First-principles data

According to PBE+D3(BJ), TiPtTe4 (P2/m) (at 2 GPa) has a volume of 24.5 Å³/atom. At the r2SCAN level, MnFe2Si (Fm-3m) (remark: not the ground state; doubtful) shows a volume of 11.0 Å³/atom. Experiment gives it a volume of 10.92 Å³/atom (diffraction). At the PBE+U level, BaMn4O6 (P-4m2) shows a volume of 12.5 Å³/atom. According to PET-MAD-S 1.6 (machine-learned potential), CsPt2Se3 (R-3m) (at 2 GPa) has a volume of 26.8 Å³/atom. At the r2SCAN level, stannite Cu2ZnGeTe4 shows a volume of 27.2 Å³/atom. At the r2SCAN level, hcp titanium (at 4 GPa) shows a volume of 16.7 Å³/atom. Experimentally, Ti (P63/mmc) at ambient pressure has a volume of 17.64 Å³/atom (diffraction). According to SevenNet-l3i5 (machine-learned potential), zirconium(IV) selenide (ZrSe2) (P42/nmc) has a volume of 24.4 Å³/atom. According to rigid-ion Morse (force field), zirconium(IV) oxide (ZrO2) (Pa-3) (at 8 GPa) has a volume of 11.4 Å³/atom. Measurements on ZrO2 (P21/c) at ambient pressure find a volume of 11.74 Å³/atom (diffraction).